Simulation summary

Within HSE06, cubic antiperovskite Ca<sub>3</sub>SnO (+1.5% equibiaxial strain in (111)) is found to have a volume of 23.1 Å³ per atom. As measured, unstrained Ca3SnO (Pm-3m) has a volume of 22.59 Å³/atom (diffraction).
the palladium boride Pd<sub>2</sub>B in Pnnm (-1.2% equibiaxial strain in (100)) was studied in r2SCAN, where its lattice constant a equals 4.793 Å, its lattice constant b equals 5.074 Å, its lattice constant c equals 3.108 Å, its density equals 9.825 g/cm³, its mean distance to the nearest neighbour equals 2.102 Å and its shortest distance from Pd to its first shell of neighbours equals 2.102 Å. As measured, Pd2B (Pnnm) has a = 4.692, b = 5.127, c = 3.11 Å (diffraction, on the paper's own axes). As measured, unstrained Pd2B (orthorhombic, Pnnm) has a density of 9.93 g/cm³ (theoretical density from lattice).
Within PET-OMat-S (machine-learned potential), ordered Ti<sub>2</sub>P<sub>0.5</sub>As<sub>0.5</sub>Bi in P2/m is found to have a volume of 19.8 Å³ per atom.
MgCu5 in P6/mmm was studied in LDA, where its volume equals 13.2 Å³ per atom.
Within LDA, ZnIrBa₂O₆ in Fm3̄m, No. 225 (pressure: 12 GPa) (remark: not the ground state; doubtful) is found to have a volume of 11.9 Å³ per atom.
Within PBEsol, YScInN3 in P3m1 (remark: without LO-TO splitting) is found to have a highest zone-center phonon frequency of 587 cm⁻¹.
the barium iridium rhodium carbide BaIrRhC<sub>2</sub> in I-4m2 was studied in r2SCAN, where its resistivity from phonons at 300 K (in the basal plane) equals 34.47 μΩ cm, its resistivity from phonons at 300 K (along c) equals 28.10 μΩ cm, its electron-phonon coupling constant λ equals 0.264 and its electrons' mean free path at 300 K equals 10.66 nm.
Within LAK, ordered CdS<sub>0.25</sub>Se<sub>0.75</sub> in P-4m2 (remark: doubtful: it includes the strain energy of another functional's geometry) is found to have a formation energy of -0.84 eV per atom.
Within LDA (VWN), Ca3CdO4 in Pmmm is found to have a theoretical band gap of 2.15 eV.
the indium gallium aluminum antimonide InGa<sub>3</sub>Al<sub>2</sub>Sb<sub>6</sub> in Cm was studied in MACE-MPA-0 (machine-learned potential), where its formation energy equals -0.15 eV per atom.
Within HSE06, Ga<sub>3</sub>BP<sub>4</sub> in P-4m2 ((001)-plane biaxial strain: +2.25%, cell clamped out of plane) is found to have a theoretical smallest direct gap of 1.443 eV, an energy relative to the unstrained cell of 12.55 meV/atom and a mean in-plane stress, positive in tension of 4.743 GPa.
Within RPA@PBEsol, the platinum silicide Pt<sub>3</sub>Si in Pm-3m (remark: doubtful: it includes the strain energy of another functional's geometry) is found to have a formation energy of -0.32 eV per atom. Measurements on Pt3Si (phase not stated) find a formation enthalpy of -211 kJ/mol (298 K).
Within LDA, Al<sub>3</sub>B<sub>2</sub>P<sub>4</sub>Sb in R3m is found to have a theoretical band gap of 0.00 eV.
Within r2SCAN, the Ti-Mo-Rh compound Ti<sub>3</sub>Mo<sub>2</sub>Rh in P4/mmm is found to have a volume of 15.3 Å³ per atom.
LuScTe<sub>2</sub>BrCl in Pmm2 (-1.5% equibiaxial strain in (001)) was studied in HSE06+D3, where its theoretical smallest direct gap equals 1.534 eV, its energy relative to the unstrained cell equals 4.426 meV/atom and its mean in-plane stress, positive in tension equals -1.523 GPa.
Within LDA, NiPSe in P3m1 is found to have a formation energy of -0.25 eV per atom.